Computed values

compound & space group & case & lab value & method & result \\
\hline
β-cesium chromium triiodide & - & - & - & GGA-PBE & cell volume per atom 42.2 A^3/atom \\
Be3B8 & P-43m, cubic & non-spin-polarized & - & GGA-PBE & calculated density 2.47 g/cc; cohesive energy Ec 5.52 eV/atom; electronic DOS g(EF) 0.22 per eV per atom \\
TaFeCa2O6 & P21/m, monoclinic & - & - & r2SCAN+U & calculated electronic band gap 2.48 eV \\
BeB2C2 & Imm2, orthorhombic & - & - & r²SCAN & cell volume per atom 7.8 A^3/atom \\
Cu2Ni4LaGe2 & Cmcm, orthorhombic & - & - & r²SCAN & calculated density 7.95 g/cc; signed distance to the hull of all other phases (positive above) 127 meV/atom; cohesive energy Ec 4.49 eV/atom; electronic DOS g(EF) 0.67 per eV per atom \\
CdI2-type nickel dioxide & - & - & - & r²SCAN & calculated electronic band gap 1.42 eV \\
SnBiNaS4 & Pnma, orthorhombic & - & - & r²SCAN & ΔHf -0.67 eV/atom \\
Ni2CaGe2 & I4/mmm, tetragonal & - & - & r²SCAN & compression modulus 97 GPa \\
V5Li2O12 & P1, triclinic & - & - & r2SCAN+U & ΔHf -2.39 eV/atom \\
BaLiI3 & R-3c, rhombohedral & - & - & HSE & calculated electronic band gap 4.08 eV \\
NiBa8 & I-4m2, tetragonal & - & - & r²SCAN & calculated density 3.57 g/cc; cohesive energy Ec 2.31 eV/atom; electronic DOS g(EF) 0.63 per eV per atom \\
Ir3TeBr7 & Cm, monoclinic & - & - & HSE & calculated electronic band gap 2.09 eV \\
BeCaLi2N2 & P21/c, monoclinic & - & - & r2SCANh & ΔHf -0.76 eV/atom \\
B1 lithium chloride & - & - & - & GGA-PBE & net magnetization 0.00 μ_B/atom \\
Co7La2 & R-3m, rhombohedral & - & - & r²SCAN & ΔHf 0.06 eV/atom \\
K2PdBi2 & Cmcm & - & - & r²SCAN & ΔHf -0.38 eV/atom \\
MnCaNH & R-3m, rhombohedral & - & - & r2SCAN+rVV10 & calculated density 3.66 g/cc; cohesive energy Ec 3.92 eV/atom \\
Ni2Zn2Ge & I4/mmm & - & - & r²SCAN & cell volume per atom 12.3 A^3/atom \\
MoFeLi2O6 & R3, rhombohedral & - & - & r²SCAN & calculated density 4.53 g/cc; signed distance to the hull of all other phases (positive above) 104 meV/atom; cohesive energy Ec 4.99 eV/atom \\
manganese selenate & Pnma, orthorhombic & - & volume 13.39 Å³/atom (diffraction) & r2SCAN+U+rVV10 & cell volume per atom 13.3 A^3/atom \\
AlLiK2Sb2 & Ibam, orthorhombic & - & - & GGA-PBE & calculated density 3.22 g/cc; signed distance to the hull of all other phases (positive above) -68 meV/atom; cohesive energy Ec 2.56 eV/atom \\
Cr2CClF & P3m1, trigonal & - & - & r2SCAN+rVV10 & ΔHf -1.23 eV/atom \\
ReCl4 & Cmmm & - & - & r2SCAN+rVV10 & net magnetization 0.00 μ_B/atom \\
TiCsF4 & P4/mbm, tetragonal & - & - & r²SCAN & calculated density 4.15 g/cc; signed distance to the hull of all other phases (positive above) 6 meV/atom; cohesive energy Ec 5.00 eV/atom \\